crystal  space group  method  result  experimental value
Mg₂TeSe  Cm  r²SCAN+rVV10  band gap pressure coefficient 85.8 meV/GPa; calculated ∂E_g/∂(ln V) -3.79 eV; calculated direct-gap volume deformation potential a_V -3.89 eV; modulus of hydrostatic compression 44.2 GPa  -
NbOBr3  P-421m  r²SCAN+rVV10  band gap pressure coefficient -23.6 meV/GPa; calculated ∂E_g/∂(ln V) 0.37 eV; calculated direct-gap volume deformation potential a_V 0.37 eV; modulus of hydrostatic compression 15.8 GPa  -
KSb  P2₁/c  r²SCAN+rVV10  band gap pressure coefficient 63.7 meV/GPa; calculated ∂E_g/∂(ln V) -1.14 eV; calculated direct-gap volume deformation potential a_V -1.20 eV; modulus of hydrostatic compression 17.8 GPa  -
GaAlF₄  C2/m  r²SCAN+rVV10  band gap pressure coefficient -22.8 meV/GPa; calculated ∂E_g/∂(ln V) 0.56 eV; modulus of hydrostatic compression 24.3 GPa  -
NaMg2(SeO3)2(OH)  Pnma  DFT (r2SCAN)  band gap pressure coefficient -17.9 meV/GPa; calculated ∂E_g/∂(ln V) 1.01 eV; calculated direct-gap volume deformation potential a_V 1.01 eV; modulus of hydrostatic compression 56.2 GPa  -
SrGaSbO₅  C2/c  DFT (r2SCAN)  band gap pressure coefficient 78.9 meV/GPa; calculated ∂E_g/∂(ln V) -8.57 eV; calculated direct-gap volume deformation potential a_V -8.29 eV; modulus of hydrostatic compression 109 GPa  -
YScS₃  Pnma  DFT (r2SCAN)  band gap pressure coefficient -25.5 meV/GPa; calculated ∂E_g/∂(ln V) 2.00 eV; modulus of hydrostatic compression 78.6 GPa  -
Sr₃Ga₂S₆  C2/c  DFT (r2SCAN)  band gap pressure coefficient -6.1 meV/GPa; calculated ∂E_g/∂(ln V) 0.24 eV; calculated direct-gap volume deformation potential a_V 0.24 eV; modulus of hydrostatic compression 39.2 GPa  -
K₂H₄TeO₆  C2/c  r²SCAN+rVV10  band gap pressure coefficient 70.8 meV/GPa; calculated ∂E_g/∂(ln V) -2.51 eV; calculated direct-gap volume deformation potential a_V -2.55 eV; modulus of hydrostatic compression 35.4 GPa  -
Ag6NiF8  R-3  r²SCAN+U  band gap pressure coefficient -15.2 meV/GPa; calculated ∂E_g/∂(ln V) 1.20 eV; calculated direct-gap volume deformation potential a_V 1.18 eV; relative change in magnetic moment per unit volumetric strain, (dM/M)/(dV/V) -0.01; modulus of hydrostatic compression 78.4 GPa  -
BaCu₂Te₂  Fddd  r²SCAN+rVV10  band gap pressure coefficient -21.0 meV/GPa; calculated ∂E_g/∂(ln V) 1.10 eV; calculated direct-gap volume deformation potential a_V 1.10 eV; modulus of hydrostatic compression 52.4 GPa  -
VO(S₂O₇)(SO₄)  P1̄  r²SCAN+rVV10  band gap pressure coefficient 5.7 meV/GPa; calculated ∂E_g/∂(ln V) -0.09 eV; calculated direct-gap volume deformation potential a_V 0.03 eV; relative change in magnetic moment per unit volumetric strain, (dM/M)/(dV/V) 0.06; modulus of hydrostatic compression 15.4 GPa  -
NaYb(BH₄)₄  C2/c  DFT (r2SCAN)  band gap pressure coefficient -45.1 meV/GPa; calculated ∂E_g/∂(ln V) 0.32 eV; calculated direct-gap volume deformation potential a_V 0.31 eV; modulus of hydrostatic compression 7.0 GPa  -
InNbF₆  R3̄  DFT (r2SCAN)  band gap pressure coefficient -295 meV/GPa; calculated ∂E_g/∂(ln V) 2.11 eV; calculated direct-gap volume deformation potential a_V 2.11 eV; modulus of hydrostatic compression 7.2 GPa  -
C₅H₁₀ClN₃  P2₁/c  r²SCAN+rVV10  band gap pressure coefficient -167 meV/GPa; calculated ∂E_g/∂(ln V) 2.40 eV; calculated direct-gap volume deformation potential a_V 1.90 eV; modulus of hydrostatic compression 14.3 GPa  -
Au₂InAlTe₄  I4̄  r²SCAN+rVV10  band gap pressure coefficient 73.9 meV/GPa; calculated ∂E_g/∂(ln V) -4.08 eV; calculated direct-gap volume deformation potential a_V -4.08 eV; modulus of hydrostatic compression 55.2 GPa  -
rankinite (Ca₃Si₂O₇)  -  DFT (r2SCAN)  band gap pressure coefficient 44.1 meV/GPa; calculated ∂E_g/∂(ln V) -4.09 eV; calculated direct-gap volume deformation potential a_V -4.09 eV; modulus of hydrostatic compression 92.6 GPa  -
Hg2Br3F  C2/m  r²SCAN+rVV10  band gap pressure coefficient -317 meV/GPa; calculated ∂E_g/∂(ln V) 2.46 eV; calculated direct-gap volume deformation potential a_V 1.65 eV; modulus of hydrostatic compression 7.8 GPa  -
TlCr5Se8  C2/m  DFT (r2SCAN)  band gap pressure coefficient -59.2 meV/GPa; calculated ∂E_g/∂(ln V) 3.05 eV; calculated direct-gap volume deformation potential a_V 0.83 eV; relative change in magnetic moment per unit volumetric strain, (dM/M)/(dV/V) 0.39; modulus of hydrostatic compression 51.4 GPa  -
alpha-Al2O3  R-3c  DFT (r2SCAN)  band gap pressure coefficient 49.6 meV/GPa; calculated ∂E_g/∂(ln V) -12.7 eV; calculated direct-gap volume deformation potential a_V -12.7 eV; modulus of hydrostatic compression 256 GPa  bulk modulus = 255 GPa
CuNiF₅  Immm  r²SCAN+U  band gap pressure coefficient 16.4 meV/GPa; calculated ∂E_g/∂(ln V) -1.81 eV; calculated direct-gap volume deformation potential a_V -2.11 eV; relative change in magnetic moment per unit volumetric strain, (dM/M)/(dV/V) 0.14; modulus of hydrostatic compression 110 GPa  -
C₂₂H₁₈Cl₂N₂Pd  P1̄  r²SCAN+rVV10  band gap pressure coefficient -38.3 meV/GPa; calculated ∂E_g/∂(ln V) 0.38 eV; calculated direct-gap volume deformation potential a_V 0.35 eV; modulus of hydrostatic compression 9.8 GPa  -
MgHfIrAl  F4̄3m  DFT (r2SCAN)  band gap pressure coefficient 16.8 meV/GPa; calculated ∂E_g/∂(ln V) -2.65 eV; calculated direct-gap volume deformation potential a_V -2.27 eV; modulus of hydrostatic compression 157 GPa  -
MgCdS2  P-4m2  DFT (r2SCAN)  band gap pressure coefficient 51.9 meV/GPa; calculated ∂E_g/∂(ln V) -3.12 eV; calculated direct-gap volume deformation potential a_V -3.12 eV; modulus of hydrostatic compression 60.0 GPa  -